Calculated properties

VPBr, two-dimensional structure, biaxial in-plane strain ε = +1% | DFT (LDA) (remark: doubtful) | vacuum work function: 4.4 eV
NiLiO₂ in P4/mmm, #123 | LAK | V/N: 8 Å^3/atom
Cr₂Ni₂SrO₈ in P1, #1 | PBE+U | calculated band gap on the k-point mesh, which may exceed the true gap (0 if below 0.1 eV): 0.76 eV
In₂Te₃, two-dimensional structure, biaxial in-plane strain ε = +1% | DFT-PBEsol | DOS within ~0.2 eV of EF: 0.402 states/eV per atom | mean normal membrane stress (tension positive): 0.855 N/m
CdSnTe₂ in R3̄m, #166, lattice parameters set to PbCdTe₂ values | LDA (VWN) | DOS within ~0.2 eV of EF: 0.272 states/eV per atom | Fermi-surface average of vF: 6.021 10⁵ m/s
SnSi₉ in I4̄, #82 | GFN1-xTB (tight binding) (remark: without LO-TO splitting) | top zone-centre optical mode: 459 cm-1
AlYO₃ in R3m, #160 | DFT-PBEsol | V/N: 12 Å^3/atom [observed: AlYO3 (P63/mmc): volume 12.34 Å³/atom (diffraction)]
MoWN₂ in Pmc2₁, #26, (100) biaxial strain, ε = -3% | DFT-PBEsol | V/N: 10 Å^3/atom